Computed values

The (100) surface of Cu2Sb-type MnAlGe (P4/nmm) (9.6 Å film) was studied in GGA-PBEsol, where its density of states within about 0.2 eV of the Fermi level equals 0.558 states/eV per atom, its spin polarisation near the Fermi level equals -13.22 % and its largest spin moment on one atom equals 2.522 μB. Within LDA, Pb replacing Ga in Al₃GaO₆ (R3) (substitution level 1/4) is found to have a net spin moment of the cell of 1 μB and a largest spin moment on one atom of 0.496 μB. Within rev-vdW-DF2, Br replacing Se (next to 2 Pt and 1 Se) in PdPtS₂Se₂ (P1̄) (dopant: Br, 12.5%) is found to have a lattice constant a of 5.569 Å, a lattice constant b of 5.705 Å, a lattice constant c of 8.042 Å, a mean distance from the doped site to its 3 nearest neighbours of 2.688 Å and a change in volume per atom of 0.509 %. a (112̄0)-oriented HfMoN₂ surface (P6̄m2) (10.8 Å thin film) was studied in LDA, where its work function equals 3.5 eV. In2AlGa3N6 (Cm) was studied in GGA-PBE, where its hole mass (harmonic mean over directions) equals 0.342 m_e and its energy of mixing from InAl2N3 and InGa2N3 in the Cm structure equals 4.120 meV/atom. Within LDA, majindeite (Mg₂Mo₃O₈) (remark: doubtful: the average over energy may be far from the value at the Fermi level itself, and can even change the other way) is found to have a density of states within about 0.4 eV of the Fermi level of 0.075 states/eV per atom. Cu₂ScZr (P4/mmm) was studied in r²SCAN, where its density of states within about 0.2 eV of the Fermi level equals 0.990 states/eV per atom and its mean Fermi velocity equals 2.985 10⁵ m/s. PTe₃Zn (C2/m) was studied in HSE, where its computed band gap equals 0.8 eV. Within SCAN, HfO₄V (Pc) (remark: doubtful: it includes the strain energy of another functional's geometry) is found to have a formation energy of -3.3 eV per atom. A two-dimensional crystal of PtS₃Se₃Sn₂ (Cm) (thickness 1 layer) was studied in r2SCAN+rVV10 (remark: doubtful), where its electron affinity equals 4.8 eV. Within GGA-PBE, a (010)-oriented film of SiTi (approx. thickness 12 Å, Ta instead of the outermost Ti) is found to have a work function of 3.9 eV. PtNi3Al4 (P4/mmm) was studied in GGA-PBEsol, where its volume equals 12 Å³ per atom. Within GGA-PBEsol, a (101̄0)-oriented NiSn₂Zn surface (P3̄m1) (3.6 Å thin film) is found to have a work function of 4.3 eV. Within GGA-PBE, a two-dimensional crystal of 3R-S₂W (R3m) (2-layer stack) (remark: doubtful) is found to have an ionization potential of 5.1 eV. In the lab, S2W (R3m) shows an ionisation energy of 5.74 eV (film, 1 layer). Within GGA-PBEsol, MgO₂Zn (I4₁/amd) is found to have a computed smallest direct gap of 3.085 eV. Measurements on MgO2Zn (alloy, P63mc) find a band gap of 4.5 eV (film). Within GGA-PBEsol, defect chalcopyrite ZnGa2Se4 (I-4) is found to have a density of 5.253 g/cm³, a mean distance to the nearest neighbour of 2.426 Å, a lattice constant a of 5.505 Å, a lattice constant c of 10.86 Å and a mean distance from Ga to its 4 nearest neighbours of 2.423 Å. Measurements on ZnGa2Se4 (I-4) find a density of 5.21 g/cm³ (defect chalcopyrite, structure assignment uncertain) and a = 5.496, c = 10.99 Å (thiogallate). Within LDA, a two-dimensional crystal of Se₄SnZr (P2/m) (2-layer stack) is found to have a work function of 6.1 eV. Within vdW-DF, the (001) surface of scheelite-type YAsO4 (I41/a) (5.6 Å film) (remark: doubtful: it includes the strain energy of another functional's geometry) is found to have a surface energy of 0.9 J/m². Within rigid-ion Morse (force field), Ca₆CoNiO₁₂Ti₂ (R32) is found to have a volume of 12 Å³ per atom. Within LDA, a sheet of δ-GaSe (P63mc) (3 layers) is found to have an electron affinity of 4.5 eV. When GaSe (phase not stated) is measured, the electron affinity is 3.35 eV. Within r²SCAN, a sheet of Sn3SiS4Se4 is found to have a mean electron effective mass of 0.30 electron masses. Within SevenNet-l3i5 (machine-learned potential), Bi replacing Ge in A15 GeNb₃ (substitution level 1/8) is found to have a substitution energy of 1.6 eV. Within GGA-PBEsol, a (0 1 0)-oriented Ge₂NiPt surface (Pmc2₁) (17.9 Å thin film) is found to have a density of states within about 0.2 eV of the Fermi level of 0.437 states/eV per atom. AsGa₆PSb₄ (Cm) was studied in r²SCAN, where its volume equals 26 Å³ per atom. Within GGA-PBEsol, a (1 0 0)-oriented O₄TaW surface (Cmmm) (10.5 Å thin film) (remark: doubtful) is found to have a density of states within about 0.2 eV of the Fermi level of 0.459 states/eV per atom. Within MACE-MPA-0+D3(BJ) (machine-learned potential), a (112̄0)-oriented WZ AlAs surface (6.0 Å thin film) is found to have a surface energy of 0.8 J/m². A two-dimensional crystal of CrNbSSe₃ was studied in HSEsol, where its largest spin moment on one atom equals 2.956 μB. A sheet of In2GaSeS3 (P3m1) (1 layer) was studied in r2SCAN+D3(BJ) (remark: doubtful), where its work function equals 4.3 eV. MoSe₄Te₄W₃ (Cm) was studied in rVV10 (remark: doubtful: it includes the strain energy of another functional's geometry), where its formation energy equals -0.2 eV per atom. HfSe₈Zr₃ (P3̄m1) was studied in rSCAN (remark: doubtful: it includes the strain energy of another functional's geometry), where its energy of mixing from HfSe2 and ZrSe2 in the P-3m1 structure equals 0.049 meV/atom. Ni was studied in WC, where its density of states within about 0.2 eV of the Fermi level equals 1.699 states/eV per atom, its mean Fermi velocity equals 2.813 10⁵ m/s, its spin polarisation near the Fermi level equals -79.30 % and its largest spin moment on one atom equals 0.685 μB. In the lab, Ni (Fm-3m) shows an ordered moment of 0.6 μB (for Ni, reduced to saturation at 0 K). a (112̄0)-oriented Pb₂SSe surface (R3m) (6.3 Å thin film) was studied in LDA, where its surface energy equals 0.6 J/m².